formula, space group, case, functional, remark, result, experimental value
alpha-Al2O3, R-3c, "(0001) surface, 8.7 Å film", DFT-PBE, -, E_vac − E_VBM 6.5 eV, -
SnGeO4, "Pmn2_1, No. 31", "(100) face, film thickness 6.2 Å", DFT-PBE, -, surface energy 1.1 J/m², -
FeNiB2, -, "(010) film, about 7 Å thick (on the ordered crystal's own axes), with Mn for the outermost Fe", DFT-PBEsol, -, work function 4.7 eV, -
TiRuO4, "Cmmm, No. 65", "(100) face, film thickness 9.7 Å", PBEsol+U, doubtful: it includes the strain energy of another functional's geometry, surface energy 1.2 J/m², -
InSbTe3, -, "neutral Te vacancy (next to 3 In and 3 Sb) in a sheet, 20-atom cell", DFT-PBEsol, -, geometric thickness (center to center of the outermost atoms) 7.228 angstrom; mean radial displacement of the defect's first coordination shell (positive outward) 0.010 angstrom; largest displacement of a host atom 0.374 angstrom, -
In3GaPAs3, "R3m, No. 160", "neutral In-on-P antisite defect (In_P), 32 atoms/cell", DFT-PBE, "doubtful: the moment doesn't fit the electron count, so bands are partly filled on this k-mesh", calculated HOMO-LUMO gap 0.000 eV, -
Al3As2Sb, "P3m1, No. 156", "neutral Al self-interstitial (Al_i), 24-atom supercell, referenced to the pure elements", DFT-r2SCAN, -, E_f 3.1 eV, -
Fe2CoPd, "P4/mmm, No. 123", "(110) face, film thickness 7.8 Å", DFT (LDA), -, electronic density of states near the Fermi level (within about 0.2 eV) 0.974 states/eV per atom; spin polarization around the Fermi energy -57.28 %; maximum local spin moment 2.882 Bohr magnetons, -
CoPtNi, "P3m1, No. 156", "substitutional Al on the Pt site (Al_Pt), site fraction 1/9", SevenNet-0 (machine-learned potential), -, substitution energy E_sub -2.3 eV, -
L10 PtZn, P4/mmm, "(110) surface, 6.1 Å film", DFT (LDA), doubtful: it includes the strain energy of another functional's geometry, surface energy 2.3 J/m², -
K2PbP3, "R-3m, No. 166", -, DFT-PBEsol, doubtful, electronic density of states near the Fermi level (within about 0.4 eV) 0.329 states/eV per atom, -
O3-type NaCrS2, "R-3m, No. 166", -, DFT-PBE, -, maximum local spin moment 2.926 Bohr magnetons, "ordered moment = 3 μB (O3-type layered, rhombohedral, for Cr, quoted experimental value)"
CoCu2, "I4/mmm, No. 139", "(001) face, film thickness 16.5 Å", DFT-PBEsol, -, electronic density of states near the Fermi level (within about 0.2 eV) 0.854 states/eV per atom; spin polarization around the Fermi energy -62.79 %; maximum local spin moment 1.686 Bohr magnetons, -
η-AuSn4, Ccce, "(001) surface, 9.8 Å film", DFT-PBE, -, mean nearest-neighbor separation 2.826 angstrom; slab thickness d between the centres of the outermost atoms 8.858 angstrom; smallest interatomic separation 2.767 angstrom, -
MgCdSSe, "P3m1, No. 156", "(11-20) face, film thickness 4.2 Å", HSE06@PBE, -, conduction band minimum below the vacuum level 3.3 eV, -
Sb4Se3Te3, "P-1, No. 2", "neutral Sb monovacancy (V_Sb) (next to 4 Se and 2 Te), 30-atom supercell, referenced to the pure elements", PET-MAD-S 1.6 (machine-learned potential), doubtful: it includes the strain energy of another functional's geometry, E_f 0.6 eV, -